Computed values

At the r²SCAN level, Ti2IrAl3 (P63/mmc) shows a formation energy of -0.71 eV/atom.
At the r²SCAN level, K2LiMnH6 (P-3m1) shows a formation energy of -0.29 eV/atom.
According to r²SCAN, Mn6C (Cmcm) has a formation energy of 0.02 eV/atom.
At the r²SCAN level, Mo2Fe3Si (P63/mmc) shows a formation energy of -0.18 eV/atom.
According to rVV10, Sb2Se2S (R-3m) has a formation energy of -0.27 eV/atom.
At the r²SCAN level, LaVO3 (Pnma) shows a formation energy of -3.29 eV/atom.
At the r2SCAN+U+rVV10 level, Cu6FeO8 (Fm-3m) shows a formation energy of -0.84 eV/atom.
According to r²SCAN, YRh4In3 (R-3m) has a formation energy of -0.67 eV/atom.
According to r²SCAN, Na5GaF8 (Cmmm) has a formation energy of -2.97 eV/atom.
According to r²SCAN, KMgPO4·6H2O (Pmn21) has a formation energy of -1.53 eV/atom. Experiment gives KMgPO4·6H2O (Pmn21) a formation enthalpy of -3724.3 kJ/mol for KMgPO4(H2O)6 (298 K).
At the r2SCAN+rVV10 level, AgHg2BSe4 (I-4) shows a formation energy of -0.16 eV/atom.
According to r²SCAN, V7Ge (Pm-3) has a formation energy of -0.20 eV/atom.
According to r²SCAN, Nb4N5 (I4/m) has a formation energy of -1.23 eV/atom.
According to r2SCAN0, CaZrO3 (R3c) has a formation energy of -3.63 eV/atom. In experiments on CaZrO3 (Pnma), the formation enthalpy is -1776 kJ/mol (powder, 298.15 K, hydrofluoric acid solution calorimetry).
At the r²SCAN level, Ti4Tc3Pt (Pmmm) shows a formation energy of -0.75 eV/atom.
According to r²SCAN, defect chalcopyrite HgGa2Te4 (I-4) has a formation energy of -0.37 eV/atom.